At the PBE+D3(BJ) level, Br₂Cd₃Cl₄ (P-1, #2) shows a mean atomic volume of 26.6 Å3/atom.
According to PBE, CCsNS (Pnma, #62) has a mean atomic volume of 28.6 Å3/atom. In the lab, CCsNS (Pnma) shows a volume of 26.31 Å³/atom (diffraction).
According to MACE-MPA-0 (machine-learned potential), Cr₂MgSe₄ (Fd-3m, #227) has a mean atomic volume of 22.4 Å3/atom.
At the PET-OMAD-S (machine-learned potential) level, ordered Mg₀.₂₅Zn₀.₇₅ (P6₃/mmc, #194) shows a mean atomic volume of 15.3 Å3/atom.